Q: What does PBEsol give for a neutral C vacancy in Zr2AlC MAX phase (space group P63/mmc) (32-atom cell, from the pure elements)?
A: The defect formation energy is 3.0 eV.

Q: What does r2SCAN give for L12-ordered Au3Ag?
A: The lattice constant a is 4.117 Å, the density is 16.62 g/cm³, the mean distance to the nearest neighbour is 2.911 Å and the shortest distance between two atoms is 2.911 Å.

Q: What does revPBE give for mercury incorporated on the aluminum sublattice (HgAl) in AlGaH6 (space group Imma, orthorhombic) (1/4 substitution)?
A: The computed widest gap near the Fermi level is 0.639 eV and the computed gap between filled and empty levels is 0.000 eV.

Task: estimate the LDA result for a (010)-oriented SnGe4STe4 surface (space group Cm, monoclinic) (d_slab = 8.4 Å).
Answer: ionization energy 5.1 eV

Q: What does PET-MAD-S 1.6 (machine-learned potential) give for Mg3ZnCd2S3Se3 (space group Cm, monoclinic)?
A: The transverse speed of sound in a polycrystal is 2.267 km/s and the elastic Debye temperature is 260.3 K.

Q: What does r2SCAN give for SiGe (space group Imm2, orthorhombic)?
A: The computed widest gap near the Fermi level is 0.627 eV and the computed gap between filled and empty levels is 0.627 eV.
As measured, Si0.5Ge0.5 (alloy, amorphous) has an optical gap of 1.45 eV (film, hydrogenated a-Si,Ge:H, about 50 at.% Ge, glow discharge, Tauc plot).

Task: estimate the PBE+D3(BJ) result for neutral tellurium on the selenium site (TeSe) (site 3 of 3) in Hf4Se3Te5 (space group P3m1, trigonal) (36 atoms/cell).
Answer: mean outward shift of the defect site's first shell of neighbours 0.079 Å and largest shift of a host atom 0.086 Å

Task: estimate the rev-vdW-DF2 result for a neutral tungsten-site vacancy (VW) in WMoSe2Te2 (space group P-6m2, hexagonal) (24 atoms/cell).
Answer: mean outward shift of the defect site's first shell of neighbours 0.031 Å and largest shift of a host atom 0.097 Å

Q: What does SCAN give for a sheet of GeSb2Se2Te2 (space group R3m, rhombohedral) (1 monolayer) (remark: doubtful: it includes the strain energy of another functional's geometry)?
A: The energy of formation is -0.1 eV/atom.

Task: estimate the PBE+D3(BJ) result for a sheet of Sb2SSeTe (space group R3m, rhombohedral) (3L).
Answer: cleavage energy 0.4 J/m2

Q: What does PBE+D3(BJ) give for a sheet of 2H-niobium disulfide (space group P6_3/mmc, hexagonal) (4L)?
A: The cleavage energy is 0.5 J/m2.

Task: estimate the PBE result for InGa2Al3P6 (space group Cm).
Answer: hole mass (harmonic mean over directions) 0.270 m_e, shear modulus (Hill average) 45.03 GPa, Young's modulus (Hill average) 113.0 GPa, highest zone-centre vibration of the computed cell 418.1 cm⁻¹ and energy of mixing from GaAlP2 and InAlP2 in the R3m structure -1.616 meV/atom

Q: What does r2SCAN give for zirconium nitride (space group P6_3/mmc, hexagonal)?
A: The lattice constant a is 3.186 Å and the lattice constant c is 5.490 Å.

Q: What does PBEsol give for gallium incorporated on the aluminum sublattice (GaAl) (10-fold site) in CaCoAuAl9 (space group P-6m2, hexagonal) (1/18 substitution)?
A: The density of states within about 0.4 eV of the Fermi level is 0.348 states/eV per atom.

Task: estimate the HSE03 result for a (110)-oriented NaCl-type calcium sulfide surface (d_slab = 10.0 Å).
Answer: computed band gap 2.8 eV
In the lab, bulk CaS (Fm-3m) shows a band gap of 4.43 eV.

Task: estimate the PBE result for a (010)-oriented TiVO4 surface (space group Cmmm, orthorhombic) (d_slab = 9.9 Å).
Answer: work function 5.3 eV

Q: What does LDA give for MgCdZn2O4 (space group Pm, monoclinic)?
A: The volume is 12 Å³/atom.

Task: estimate the r2SCAN result for a sheet of AlB3N4.
Answer: ionization energy 5.8 eV

Task: estimate the PBE result for the (010) surface of ZrTi5N6 (space group C2/m) (13.7 Å film).
Answer: computed band gap 0.0 eV

Q: What does PBE give for FePd6Au (space group P4/mmm)?
A: The density of states within about 0.4 eV of the Fermi level is 0.962 states/eV per atom, the spin polarisation near the Fermi level is -29.32 % and the largest spin moment on one atom is 3.291 μB.

Task: estimate the r2SCAN result for a (110) film of cobalt disilicide (thickness ≈ 9 Å).
Answer: work function 5.0 eV

Task: estimate the LDA result for a neutral W-on-Ta antisite in TaWMoP3 (space group Amm2) (30-atom cell, from the pure elements) (remark: doubtful: it includes the strain energy of another functional's geometry).
Answer: defect formation energy 1.1 eV

Task: estimate the LDA result for B2AsSb (space group R3m).
Answer: lattice constant a 3.508 Å and lattice constant c 17.22 Å

Q: What does PBEsol give for cadmium metatantalate (space group C2/m, monoclinic)?
A: The static permittivity is 15.

Q: What does r2SCAN give for a sheet of In3Al2GaSe4Te2?
A: The hole mass (harmonic mean over directions) is 0.311 m_e and the energy of mixing from In3Ga3Se4Te2 and In3Al3Se4Te2 as such sheets is 3.351 meV/atom.

Task: estimate the PBEsol result for O'3-NaNiO2 (space group C2/m).
Answer: lattice constant a 5.341 Å, lattice constant b 2.839 Å, lattice constant c 5.516 Å, density 4.823 g/cm³, mean distance to the nearest neighbour 2.004 Å and β of the conventional cell 110.6 °
In the lab, it shows a = 5.321, b = 2.844, c = 5.582 Å (powder diffraction, on the paper's own axes) and a density of 4.72 g/cm³ (monoclinic low-temperature form).

Q: What does PBEsol give for a (10-10)-oriented chromium gallium carbide MAX phase surface (space group P6_3/mmc, hexagonal) (d_slab = 12.3 Å)?
A: The density of states within about 0.2 eV of the Fermi level is 0.774 states/eV per atom and the spin polarisation near the Fermi level is 14.43 %.

Q: What does PBE+D3(BJ) give for a neutral Se vacancy in Ga4TeSeS2 (space group P3m1) (32-atom cell, from the pure elements)?
A: The defect formation energy is 2.9 eV.

Q: What does PBE give for SbAs3Ta4O16 (space group P2)?
A: The density is 6.625 g/cm³, the mean distance to the nearest neighbour is 1.892 Å, the lattice constant a is 5.546 Å, the lattice constant b is 5.050 Å, the lattice constant c is 11.87 Å and the β of the conventional cell is 90.36 °.

Q: What does WC give for In3Al2P3As2 (space group R3m, rhombohedral)?
A: The mean electron mass is 0.06 m_e.

Q: What does PBE+D3 give for a (010)-oriented GeSiO4 surface (space group Cmmm, orthorhombic) (d_slab = 15.3 Å)?
A: The ionization energy is 7.6 eV.

Task: estimate the PBEsol result for NiSeS (space group P2_1/c, monoclinic).
Answer: shortest distance between two atoms 2.132 Å